Simulation summary

Zr2Pt2GaSb (Fdd2, No. 43), Pb atom occupying a Sb lattice site, sublattice concentration 1/4 by DFT (PBEsol) => calculated widest gap near the Fermi level 1.036 eV, calculated gap between filled and empty levels 0.000 eV
RhIrB2O6 (R-3) by TPSSh => calculated widest gap near the Fermi level 2.406 eV, calculated gap between filled and empty levels 2.406 eV
Cd4HgTe5 (Cm, No. 8), neutral Te vacancy (site 4 of 5), 30-atom supercell by r2SCAN+D3(BJ) => calculated widest gap near the Fermi level 1.330 eV, calculated gap between filled and empty levels 1.330 eV; vs lab value: undoped Cd4HgTe5 (alloy, F-43m): band gap 1.05 eV (300 K, optical transmission)
thiodithiazyl dichloride, freestanding sheet by HISS => calculated widest gap near the Fermi level 3.151 eV, calculated gap between filled and empty levels 3.151 eV
breyite (calcium metasilicate), Pd atom occupying a Si lattice site (site 2 of 3), sublattice concentration 1/6 by LAK (remark: doubtful) => calculated widest gap near the Fermi level 1.686 eV
MgCdSeTe (I212121, No. 24), Al atom occupying a Mg lattice site, 10% Al-doped by hybrid DFT (HSE06) => calculated widest gap near the Fermi level 1.953 eV, calculated gap between filled and empty levels 0.000 eV
GaAl7As4Sb4 (R3m, No. 160), neutral Al-on-As antisite (site 4 of 4), 48-atom supercell by DFT (r2SCAN) (remark: doubtful: the moment doesn't fit the electron count, so bands are partly filled on this k-mesh) => calculated widest gap near the Fermi level 0.472 eV, calculated gap between filled and empty levels 0.000 eV
CuN3C3H4Cl (P-1, No. 2) by r2SCAN-L => calculated widest gap near the Fermi level 2.289 eV, calculated gap between filled and empty levels 2.289 eV
Zn8S5Te3 (Cm, No. 8), neutral Te-on-S antisite (site 2 of 5), 32-atom supercell by hybrid DFT (HSE06) => calculated widest gap near the Fermi level 1.741 eV, calculated gap between filled and empty levels 1.741 eV
KAgCdSe2 (P-1, No. 2) by GW (G0W0 from r2SCAN) => calculated widest gap near the Fermi level 2.817 eV, calculated gap between filled and empty levels 2.817 eV
pyrite-type SnO2 (Pa-3), Ge substituting for Sn, 1 in 16 by DFT (PBEsol) => calculated widest gap near the Fermi level 0.792 eV, calculated gap between filled and empty levels 0.792 eV; vs lab value: undoped SnO2 (rutile, P42/mnm): band gap 3.59 eV (direct forbidden)
Pb3S2Te (P-1, No. 2), Br atom occupying a Te lattice site, sublattice concentration 1/4 by hybrid DFT (HSE06) => calculated widest gap near the Fermi level 0.820 eV, calculated gap between filled and empty levels 0.000 eV
K2TiS3 (C2/c) by revPBE0 => calculated widest gap near the Fermi level 2.918 eV, calculated gap between filled and empty levels 2.918 eV
Li4OsH6 (R-3c, No. 167), neutral Os vacancy, 44-atom supercell by PBEsol+SOC (remark: doubtful: the moment doesn't fit the electron count, so bands are partly filled on this k-mesh) => calculated widest gap near the Fermi level 2.566 eV, calculated gap between filled and empty levels 0.055 eV
stannite Cu2HgSiTe4 (I-42m, No. 121), Ru atom occupying a Si lattice site, sublattice concentration 1/5 by hybrid DFT (HSE06) => calculated widest gap near the Fermi level 1.001 eV, calculated gap between filled and empty levels 1.001 eV
2H-barium nickelate (P63/mmc, No. 194), As atom occupying a Ni lattice site, sublattice concentration 1/6 by SCAN+rVV10 => calculated widest gap near the Fermi level 1.413 eV, calculated gap between filled and empty levels 0.000 eV
disilicon dinitride oxide (Cmc21, No. 36), Sn atom occupying a Si lattice site, sublattice concentration 1/16 by hybrid DFT (HSE06) => calculated widest gap near the Fermi level 5.619 eV, calculated gap between filled and empty levels 5.619 eV
wolframite-type NiMoO4 (P2/c), Cr substituting for Ni, 1 in 4 by r2SCAN+rVV10 (remark: not the ground state) => calculated widest gap near the Fermi level 1.029 eV, calculated gap between filled and empty levels 0.000 eV; vs lab value: undoped NiMoO4 (P2/c): band gap 1.7 eV (polycrystal, 295 K, optical reflectance edge)
CsRbY2Se4 (P-6m2, No. 187), neutral Rb-on-Cs antisite, 32-atom supercell by hybrid DFT (HSE06) => calculated widest gap near the Fermi level 2.782 eV, calculated gap between filled and empty levels 2.782 eV
Sr2Zn2Sb2O (P63/mmc), neutral Sr-on-Zn antisite, 42-atom cell by hybrid DFT (HSE06) => calculated widest gap near the Fermi level 1.056 eV, calculated gap between filled and empty levels 1.056 eV
strontium thioaluminate (Cccm, No. 66), Zn atom occupying an Al lattice site, sublattice concentration 1/12 by r2SCAN+D3(BJ) => calculated widest gap near the Fermi level 4.098 eV, calculated gap between filled and empty levels 0.000 eV
scheelite scandium vanadate by DFT (LDA) => calculated widest gap near the Fermi level 2.460 eV, calculated gap between filled and empty levels 2.460 eV; vs lab value: ScVO4 (I41/amd): optical gap 3.49 eV (77 K, lowest band of the luminescence excitation spectrum)
GaAl2N3 (P31m, No. 157) by r2SCAN+D4 => calculated widest gap near the Fermi level 3.963 eV, calculated gap between filled and empty levels 3.963 eV; vs lab value: GaAl2N3 (alloy, P63mc): band gap 4.87 eV (film, optical transmittance and reflectance)
Li4Ca2MgSi2N6 (C2/m, No. 12), Pt atom occupying a Li lattice site, sublattice concentration 1/12 by DFT (LDA) => calculated widest gap near the Fermi level 2.187 eV, calculated gap between filled and empty levels 0.205 eV